Simulation summary

As measured, InP (F-43m) has a shear modulus of 33 GPa, a Young's modulus of 95 GPa (polycrystal), a C11 of 101.1 GPa (298 K), a C12 of 57.6 GPa (single crystal, 298 K) and a C44 of 44.2 GPa (zinc blende, 300 K). When zinc-blende InP [F-43m] is calculated with DFT (PBE), the G_VRH is 31.29 GPa, the Hill Young's modulus E_H is 79.92 GPa, the elastic stiffness constant C11 is 87.10 GPa, the elastic stiffness constant C12 is 46.10 GPa and the elastic stiffness constant C44 is 41.54 GPa.
We ran PET-OMAD-S (machine-learned potential) on AlCN2 [P63/mmc] and found that its G_VRH is 131.2 GPa, its Hill Young's modulus E_H is 320.8 GPa, its elastic stiffness constant C11 is 266.2 GPa, its elastic stiffness constant C12 is 105.5 GPa, its elastic stiffness constant C13 is 92.96 GPa and its elastic stiffness constant C33 is 777.4 GPa.
In the lab, unstrained TiO2 (phase not stated) shows a Poisson's ratio of 0.28 (polycrystal, 298 K) and a transverse speed of sound of 5.15 km/s (isotropic average). In the lab, unstrained TiO2 (rutile, P42/mnm) shows a shear modulus of 111.5 GPa (polycrystal, 298 K), a Young's modulus of 284.2 GPa (polycrystal, 298 K) and a longitudinal speed of sound of 9.21 km/s. In the lab, unstrained TiO2 (tetragonal) shows a Debye temperature of 760 K (single crystal). We ran rigid-ion Morse (force field) on orthorhombic titanium dioxide [No. 60] (with the lattice vectors of GeO2) and found that its G_VRH is 158.2 GPa, its Hill Young's modulus E_H is 413.3 GPa, its Poisson's ratio ν_H in the Hill approximation is 0.306, its polycrystalline longitudinal sound velocity is 10.95 km s⁻¹, its transverse acoustic velocity v_T in polycrystalline form is 5.784 km s⁻¹ and its θ_D^el is 913.7 K.
When monoclinic copper chromium tungsten sulfide (CuCrWS4) [No. 10] is calculated with MACE-MPA-0 (machine-learned potential), the G_VRH is 15.24 GPa and the Hill Young's modulus E_H is 41.33 GPa.
We ran PET-MAD-S 1.6 (machine-learned potential) on orthorhombic ordered In0.75Ga0.25Sb0.5As0.5 [No. 25] and found that its G_VRH is 25.31 GPa, its Hill Young's modulus E_H is 64.96 GPa, its Poisson's ratio ν_H in the Hill approximation is 0.283, its Vickers hardness H_V from an empirical formula is 3.822 GPa, its polycrystalline longitudinal sound velocity is 3.876 km s⁻¹ and its transverse acoustic velocity v_T in polycrystalline form is 2.131 km s⁻¹.
When CrMoO6 [P4/mmm] is calculated with MACE-MPA-0 (machine-learned potential), the G_VRH is 83.74 GPa, the Hill Young's modulus E_H is 209.7 GPa, the elastic stiffness constant C11 is 389.8 GPa, the elastic stiffness constant C12 is 41.52 GPa, the elastic stiffness constant C13 is 23.80 GPa and the elastic stiffness constant C33 is 318.0 GPa.
We ran MACE-MPA-0 (machine-learned potential) on cubic CeZr3 intermetallic [No. 221] and found that its G_VRH is 19.26 GPa, its Hill Young's modulus E_H is 53.00 GPa, its elastic stiffness constant C11 is 80.33 GPa, its elastic stiffness constant C12 is 66.79 GPa, its elastic stiffness constant C44 is 37.47 GPa and its Poisson's ratio ν_H in the Hill approximation is 0.376.
When tetragonal NdSn2Pb intermetallic [No. 123] is calculated with PET-OMat-S (machine-learned potential), the G_VRH is 13.35 GPa, the Hill Young's modulus E_H is 36.77 GPa, the elastic stiffness constant C11 is 60.76 GPa, the elastic stiffness constant C12 is 41.65 GPa, the elastic stiffness constant C13 is 45.71 GPa and the elastic stiffness constant C33 is 60.73 GPa.
Experimentally, Se (P3121) has a shear modulus of 9.2 GPa (trigonal, isotropic value for single-crystal data), a Young's modulus of 24 GPa, a C11 of 18.7 GPa (hexagonal, single crystal, 300 K), a C12 of 7.3 GPa (trigonal, single crystal, 298 K) and a C13 of 26.2 GPa (hexagonal, single crystal, 300 K). When trigonal selenium [No. 152] is calculated with r2SCAN+D4 (remark: doubtful: it relaxed to a cell whose proportions differ from the given one's by over 8%), the G_VRH is 10.04 GPa, the Hill Young's modulus E_H is 25.43 GPa, the elastic stiffness constant C11 is 18.97 GPa, the elastic stiffness constant C12 is 7.19 GPa and the elastic stiffness constant C13 is 18.32 GPa.
As measured, Mg2Sn (Fm-3m) has a shear modulus of 34.2 GPa (single crystal, isotropic average of measured single-crystal elastic constants), a C11 of 82.4 GPa (sound velocities), a C12 of 20.8 GPa (300 K) and a C44 of 36.6 GPa. When antifluorite magnesium stannide [No. 225] is calculated with WC, the G_VRH is 28.55 GPa, the Hill Young's modulus E_H is 70.50 GPa, the elastic stiffness constant C11 is 77.15 GPa, the elastic stiffness constant C12 is 27.80 GPa, the elastic stiffness constant C44 is 31.48 GPa and the Poisson's ratio ν_H in the Hill approximation is 0.234.
When GaAlPSb [Pmm2] is calculated with r2SCAN+D3(BJ), the G_VRH is 42.06 GPa, the Hill Young's modulus E_H is 105.6 GPa, the Poisson's ratio ν_H in the Hill approximation is 0.255, the Vickers hardness H_V from an empirical formula is 6.351 GPa and the polycrystalline longitudinal sound velocity is 5.465 km s⁻¹.
We ran GFN1-xTB (tight binding) on rhombohedral ordered Si0.5Ge0.5 [No. 146] and found that its G_VRH is 40.71 GPa, its Hill Young's modulus E_H is 100.8 GPa, its elastic stiffness constant C11 is 127.1 GPa, its elastic stiffness constant C12 is 39.27 GPa, its elastic stiffness constant C13 is 38.04 GPa and its elastic stiffness constant C33 is 96.38 GPa.
We ran MACE-MPA-0+D3(BJ) (machine-learned potential) on trigonal lanthanum aluminum telluride (LaAlTe3) [No. 156] and found that its G_VRH is 10.56 GPa, its Hill Young's modulus E_H is 27.11 GPa, its elastic stiffness constant C11 is 40.94 GPa, its elastic stiffness constant C12 is 17.42 GPa, its elastic stiffness constant C13 is 11.98 GPa and its elastic stiffness constant C33 is 28.19 GPa.
When orthorhombic lutetium yttrium aluminum oxide (LuYAl2O6) [No. 44] is calculated with MACE-MPA-0+D3(BJ) (machine-learned potential), the G_VRH is 88.59 GPa, the Hill Young's modulus E_H is 229.7 GPa, the Poisson's ratio ν_H in the Hill approximation is 0.297, the polycrystalline longitudinal sound velocity is 6.682 km s⁻¹, the transverse acoustic velocity v_T in polycrystalline form is 3.593 km s⁻¹ and the θ_D^el is 554.1 K.
We ran r2SCAN+rVV10 on rhombohedral ordered Mg0.5Zn0.5HfO3 [No. 146] and found that its G_VRH is 68.29 GPa, its Hill Young's modulus E_H is 180.8 GPa, its elastic stiffness constant C11 is 314.1 GPa, its elastic stiffness constant C12 is 157.8 GPa and its elastic stiffness constant C13 is 96.37 GPa.
We ran MACE-MPA-0 (machine-learned potential) on monoclinic ordered Ga0.5Al0.5As0.75Sb0.25 [No. 6] and found that its G_VRH is 30.32 GPa, its Hill Young's modulus E_H is 78.54 GPa, its Poisson's ratio ν_H in the Hill approximation is 0.295, its Vickers hardness H_V from an empirical formula is 4.578 GPa, its polycrystalline longitudinal sound velocity is 4.811 km s⁻¹ and its transverse acoustic velocity v_T in polycrystalline form is 2.593 km s⁻¹.
Experiment gives Ni3Si (Pm-3m) a Young's modulus of 139.3 GPa. When cubic trinickel silicide [No. 221] is calculated with CHGNet 0.3.0 (machine-learned potential), the G_VRH is 45.66 GPa, the Hill Young's modulus E_H is 128.0 GPa, the elastic stiffness constant C11 is 257.8 GPa, the elastic stiffness constant C12 is 196.4 GPa, the elastic stiffness constant C44 is 59.58 GPa and the Poisson's ratio ν_H in the Hill approximation is 0.402.
We ran MACE-MPA-0 (machine-learned potential) on orthorhombic iridium hafnium tantalum oxide (IrHf2TaO8) [No. 35] and found that its G_VRH is 79.87 GPa, its Hill Young's modulus E_H is 213.5 GPa, its Poisson's ratio ν_H in the Hill approximation is 0.337, its polycrystalline longitudinal sound velocity is 5.778 km s⁻¹, its transverse acoustic velocity v_T in polycrystalline form is 2.868 km s⁻¹ and its θ_D^el is 415.9 K.
We ran MACE-MPA-0 (machine-learned potential) on tetragonal potassium lanthanum niobium oxide (KLaNb2O6) [No. 123] and found that its G_VRH is 65.33 GPa, its Hill Young's modulus E_H is 174.4 GPa, its elastic stiffness constant C11 is 311.3 GPa, its elastic stiffness constant C12 is 99.55 GPa, its elastic stiffness constant C13 is 106.7 GPa and its elastic stiffness constant C33 is 338.2 GPa.
When orthorhombic ordered Si0.5Sn0.5 [No. 51] is calculated with PET-OMAD-S (machine-learned potential), the G_VRH is 25.03 GPa, the Hill Young's modulus E_H is 65.69 GPa, the Poisson's ratio ν_H in the Hill approximation is 0.312, the Vickers hardness H_V from an empirical formula is 3.780 GPa, the polycrystalline longitudinal sound velocity is 4.476 km s⁻¹ and the transverse acoustic velocity v_T in polycrystalline form is 2.339 km s⁻¹.
When zinc-blende BeSe [F-43m] is calculated with DFT (PBEsol), the G_VRH is 53.68 GPa, the Hill Young's modulus E_H is 131.4 GPa, the elastic stiffness constant C11 is 130.9 GPa, the elastic stiffness constant C12 is 53.79 GPa and the elastic stiffness constant C44 is 66.97 GPa.
When rhombohedral RuNi3Sn4 intermetallic [No. 146] is calculated with PET-OMat-S (machine-learned potential), the G_VRH is 32.23 GPa, the Hill Young's modulus E_H is 88.66 GPa, the elastic stiffness constant C11 is 155.0 GPa, the elastic stiffness constant C12 is 97.33 GPa, the elastic stiffness constant C13 is 100.4 GPa and the elastic stiffness constant C33 is 163.8 GPa.
We ran MACE-MPA-0 (machine-learned potential) on Ti4Nb2CN5 [P-3m1] and found that its G_VRH is 181.6 GPa, its Hill Young's modulus E_H is 449.2 GPa, its elastic stiffness constant C11 is 585.0 GPa, its elastic stiffness constant C12 is 166.0 GPa, its elastic stiffness constant C13 is 145.1 GPa and its elastic stiffness constant C33 is 492.0 GPa.
When rhombohedral SbAlSe2Te [No. 160] is calculated with PBE+D3(BJ), the G_VRH is 17.91 GPa, the Hill Young's modulus E_H is 46.39 GPa, the elastic stiffness constant C11 is 81.15 GPa, the elastic stiffness constant C12 is 37.11 GPa and the elastic stiffness constant C13 is 20.26 GPa.